First-principles data

CaCdO2 (P4/mmm, #123) by r²SCAN → average volume per atom 14 Å^3/atom
ZnSiSb2 (R3m, #160) by PET-OMat-S (machine-learned potential) → compression modulus 45 GPa
InGa3Se3S (P3m1), at 3 GPa by PBEsol+D3(BJ) → calculated minimum direct band gap 0.694 eV
Ca2TiPbO6 (P4/mmm, #123) by MACE-MPA-0 (machine-learned potential) → average volume per atom 14 Å^3/atom
Ge2CTe6 (C222, #21) by GGA-PBEsol → crystal density 4.458 g cm⁻³, mean NN distance 2.402 Å, a 6.781 Å, cell parameter along the b axis 13.38 Å, unit-cell edge length c 7.576 Å, mean first-shell distance ⟨R⟩ for the Te site 2.425 Å
SrHf3O6 (P4/mmm, #123) by MACE-MPA-0 (machine-learned potential) → ΔHf -2.9 eV/atom
inverse spinel magnesium orthostannate (Imma, #74), +1.5% shear strain between [010] and [001] by GGA-PBE → conduction-band effective mass 0.30 m_0
WMoS2Se2 (P-6m2, #187), +1.5% biaxial strain in the (0001) plane by HSE → calculated band gap Eg 0.5 eV [observed: WMoS2Se2 (alloy, P63/mmc): optical gap = 1.74 eV (nanostructure, UV-Vis absorbance)]
Fe3Co3Zn2C2 (P4mm, #99) by SevenNet-l3i5 (machine-learned potential) → compression modulus 191 GPa
TiPd (R-3m) by r²SCAN → average volume per atom 16 Å^3/atom [observed: TiPd (Pm-3m): volume = 16.08 Å³/atom (diffraction)]
MgAl2TiO6 (P4/mmm, #123) by GGA-PBE → calculated band gap Eg 0.5 eV
AuFeZr2F11 (C2/m) by r²SCAN → net magnetization 0.3 Bohr magnetons per atom
InGa2PSb2 (Imm2) by GGA-PBEsol → a 4.245 Å, cell parameter along the b axis 4.281 Å, unit-cell edge length c 18.10 Å, crystal density 5.338 g cm⁻³, mean NN distance 2.561 Å, shortest bond length from In to its first coordination sphere 2.576 Å
Ga2PSb (P-4m2, #115), on the lattice of In2PSb by LDA (remark: without LO-TO splitting) → highest optical phonon frequency at Γ 248 cm⁻¹
GeGa2Se2Te2 (I-4m2, #119) by SCAN → density of states within about 0.2 eV of the Fermi energy 0.371 states/eV per atom
barium cadmium tantalate (P-3m1, #164), -0.75% biaxial strain in the (0001) plane by GGA-PBE → calculated minimum direct band gap 3.680 eV